First-principles data

r2SCAN meta-GGA run on rhombohedral CaGdN5Zr3 (R3m) finished: G-modulus = 145 GPa, Young's modulus (Y) = 351 GPa
r2SCAN+rVV10 run on orthorhombic Ag2Gd (Imma) finished: G-modulus = 21 GPa, Young's modulus (Y) = 58 GPa
r2SCAN meta-GGA run on Ti3Mn2 (I4/mmm) finished: G-modulus = 38 GPa, Young's modulus (Y) = 102 GPa
DFT (PBE) run on CsCl-type TbZn finished: G-modulus = 26.5 GPa, Young's modulus (Y) = 69 GPa
r2SCAN meta-GGA run on triclinic B6O10Sr (P1) finished: G-modulus = 127 GPa, Young's modulus (Y) = 304 GPa
r2SCAN+rVV10 run on BaGdCuTe3 (Cmcm) finished: G-modulus = 20 GPa, Young's modulus (Y) = 52 GPa
r2SCAN meta-GGA run on trigonal BKO4Si (P321) finished: G-modulus = 23 GPa, Young's modulus (Y) = 56 GPa
DFT (PBE) run on V3Re5 (Cmmm) finished: G-modulus = 145 GPa, Young's modulus (Y) = 376 GPa
r2SCAN meta-GGA run on Ti2NbB6 (P6/mmm), no spin finished: G-modulus = 251 GPa, Young's modulus (Y) = 575 GPa
r2SCAN meta-GGA run on orthorhombic AgCsO2 (Cmcm) finished: G-modulus = 11 GPa, Young's modulus (Y) = 30 GPa
r2SCAN+rVV10 run on rhombohedral Cl6NiPt (R-3) finished: G-modulus = 30 GPa, Young's modulus (Y) = 76 GPa
r2SCAN meta-GGA run on rhombohedral Ba3O8P2 (R-3m) finished: G-modulus = 37 GPa, Young's modulus (Y) = 97 GPa
DFT (PBE) run on α-HNaO (Cmcm) finished: G-modulus = 14.5 GPa, Young's modulus (Y) = 35 GPa
r2SCAN meta-GGA run on orthorhombic Ga2LaNi (Cmmm) finished: G-modulus = 49 GPa, Young's modulus (Y) = 124 GPa
r2SCAN meta-GGA run on monoclinic CLi2O3 (Cc) finished: G-modulus = 14.2 GPa, Young's modulus (Y) = 38 GPa
r2SCAN meta-GGA run on hexagonal CaGaZn (P63/mmc) finished: G-modulus = 38 GPa, Young's modulus (Y) = 91 GPa
r2SCAN meta-GGA run on tetragonal Ba4Mo13N7O14 (P4/mmm), non-spin-polarized finished: G-modulus = 132 GPa, Young's modulus (Y) = 333 GPa
r2SCAN+rVV10 run on tetragonal RbTe4Tl3 (I422) finished: G-modulus = 14 GPa, Young's modulus (Y) = 35 GPa
r2SCAN meta-GGA run on tetragonal MgSi2Ta2 (P4/mbm) finished: G-modulus = 98 GPa, Young's modulus (Y) = 244 GPa
r2SCAN+rVV10 run on TlAl2AsO6 (P-3) finished: G-modulus = 33 GPa, Young's modulus (Y) = 82.4 GPa
DFT (PBE) run on orthorhombic Cu4Si4Zr3 (Immm) finished: G-modulus = 84 GPa, Young's modulus (Y) = 212 GPa
r2SCAN meta-GGA run on orthorhombic Ni3Sc2Si5 (Ibam) finished: G-modulus = 68.8 GPa, Young's modulus (Y) = 179 GPa
r2SCAN meta-GGA run on hexagonal CoGaTh (P-62m), non-spin-polarized finished: G-modulus = 46 GPa, Young's modulus (Y) = 123 GPa
r2SCAN meta-GGA run on tetragonal CaGe4Ru4Sb2 (I-42m), non-spin-polarized finished: G-modulus = 86.5 GPa, Young's modulus (Y) = 216 GPa
r2SCAN meta-GGA run on hexagonal B2Co3Mg (P6/mmm) finished: G-modulus = 126 GPa, Young's modulus (Y) = 317 GPa
r2SCAN meta-GGA run on tetragonal AgAlTe2 (I-42d) finished: G-modulus = 18 GPa, Young's modulus (Y) = 47 GPa
r2SCAN+rVV10 run on orthorhombic CuGd2KS4 (Cmcm) finished: G-modulus = 34 GPa, Young's modulus (Y) = 85 GPa
r2SCAN meta-GGA run on cubic TiZn (Fd-3m) finished: G-modulus = 42 GPa, Young's modulus (Y) = 112 GPa
DFT (PBE) run on otavite (CdCO3) (R-3c) finished: G-modulus = 32 GPa, Young's modulus (Y) = 85 GPa
r2SCAN meta-GGA run on monoclinic Al2CaO4 (P2/c) finished: G-modulus = 58 GPa, Young's modulus (Y) = 155 GPa
r2SCAN meta-GGA run on YB2C2 (P4/mbm) finished: G-modulus = 131 GPa, Young's modulus (Y) = 318 GPa [experiment: shear modulus 87 GPa (polycrystal), Young's modulus 207 GPa (polycrystal)]
DFT (PBE) run on Rh6Te (P4/mmm) finished: G-modulus = 75.8 GPa, Young's modulus (Y) = 200 GPa